Computed values

DFT-LDA gives tetragonal Ag1 Al2 Co1 La1 [P4/mmm] a volume of 19.2 A^3/atom.
DFT (PBEsol) predicts that Mg2Hg3SeTe4 [R3m] has a volume of 32.9 A^3/atom.
Experimentally, Nb2O5 (C2/c) has a volume of 11.91 Å³/atom (diffraction). SevenNet-0 (machine-learned potential) predicts that orthorhombic diniobium pentoxide [Ama2] has a volume of 23.9 A^3/atom.
HSEsol gives cubic Si7 Zr1 [Fm-3m] a volume of 14.8 A^3/atom.
WC gives tetragonal Al1 In1 Te2 [I4/mcm] a volume of 29.6 A^3/atom.
DFT (PBEsol) predicts that tetragonal Cu1 In5 Zr1 [P4/mmm] has a volume of 21.3 A^3/atom.
When unstrained CdS (F-43m) is measured, the volume is 24.81 Å³/atom (diffraction). LAK predicts that zinc-blende CdS [F-43m] (-1% uniaxial strain along [001]) has a volume of 26.5 A^3/atom.
DFT (PBEsol) gives Ti5Fe [P4/mmm] a volume of 15.2 A^3/atom.
HSE06 hybrid DFT predicts that rhombohedral Al1 Ba2 Si1 [R3m] (remark: doubtful: the cell's symmetry or starting geometry may have kept it from a lower structure) has a volume of 37.7 A^3/atom.
SevenNet-0 (machine-learned potential) predicts that tetragonal C1 In2 Ru2 Y1 [P4/mmm] has a volume of 18.1 A^3/atom.
HSE06 hybrid DFT gives tetragonal Cu2 Nb1 Si4 Zr1 [P4mm] a volume of 14.6 A^3/atom.
r2SCAN meta-GGA predicts that GaAl2P2As [I-4m2] (+4.5% uniaxial strain along [110]) has a volume of 21.5 A^3/atom.
HSE06 hybrid DFT gives tetragonal Al2 Au1 Ni3 Ti2 [P-4m2] a volume of 13.5 A^3/atom.
PET-MAD-S 1.6 (machine-learned potential) gives monoclinic Al1 B2 In1 N4 [Pm] ([001] axis strained uniaxially by -0.75%) a volume of 9.0 A^3/atom.
SOGGA gives rhombohedral Ca1 Cu4 Sb2 [R-3m] a volume of 17.6 A^3/atom.
HSE06 hybrid DFT predicts that rhombohedral Au1 La1 Mn2 [R3m] (remark: not the ground state) has a volume of 24.1 A^3/atom.
DFT-LDA gives tetragonal B1 Cu3 S4 [I-42m] a volume of 15.0 A^3/atom.
r2SCAN meta-GGA predicts that monoclinic zinc pyroarsenate [C2/c] has a volume of 12.4 A^3/atom.
SevenNet-l3i5 (machine-learned potential) gives rhombohedral C4 Mo1 Ti6 Zr1 [R3m] a volume of 13.7 A^3/atom.
DFT-LDA predicts that NbAl2 [P6/mmm] has a volume of 15.7 A^3/atom.
PET-OMat-S (machine-learned potential) predicts that V2PdC [R3m] has a volume of 12.0 A^3/atom.
PET-OMat-S (machine-learned potential) predicts that monoclinic Cd1 Pb1 Sn2 Te4 [P2/m] ([001] axis strained uniaxially by -2.4%) has a volume of 32.3 A^3/atom.
HSE06 hybrid DFT predicts that orthorhombic Ga2 Mg2 N1 P1 [Imma] has a volume of 16.5 A^3/atom.
DFT-LDA gives CsNaMg2As2 [P4mm] a volume of 27.2 A^3/atom.
OFR2 predicts that tetragonal Ga1 Rh1 Sr1 [P4/nmm] has a volume of 23.2 A^3/atom.
optB88-vdW gives orthorhombic Si4 Ta1 Ti1 [F222] a volume of 14.6 A^3/atom.
GFN1-xTB (tight binding) gives monoclinic Ge1 Si4 [C2/m] a volume of 22.5 A^3/atom.
Experimentally, CsNbO3 (P21/c) has a volume of 18.67 Å³/atom (diffraction). MS-PBEl gives rhombohedral cesium metaniobate [R3m] a volume of 16.3 A^3/atom.
When unstrained Ag (Fm-3m) is measured, the volume is 17.06 Å³/atom (diffraction). DFT-LDA gives metallic silver ([110] axis strained uniaxially by +2%) a volume of 16.1 A^3/atom.
DFT (PBEsol) predicts that WC-type ZrSe [P-6m2] has a volume of 19.4 A^3/atom.
optB88-vdW gives rhombohedral Hf1 Hg1 Se2 [R-3m] a volume of 30.4 A^3/atom.
Experiment gives ZnTe (P63mc) a volume of 27.59 Å³/atom (diffraction). PBEsol+D3(BJ) gives hexagonal zinc telluride [P63mc] a volume of 27.8 A^3/atom.